delafossite CuRhO$_2$ (R-3m, no. 166) by vdW-DF-cx → cell volume per atom 11.6 Å³/atom [experimental value: volume = 11.71 Å³/atom (diffraction)]
AsAl$_3$B$_2$N$_6$ (P3m1, no. 156) by rev-vdW-DF2 → cell volume per atom 9.5 Å³/atom